Benchmark for cobaltaustinite (CaCo(AsO4)(OH))

Volume
- calculated, r²SCAN+U: 11.09 Å³/atom
- measured: 11.07 Å³/atom (273 K, diffraction)

Density
- calculated, r²SCAN+U: 4.24 g/cm³
- measured: 4.24 g/cm³ (cobaltaustinite)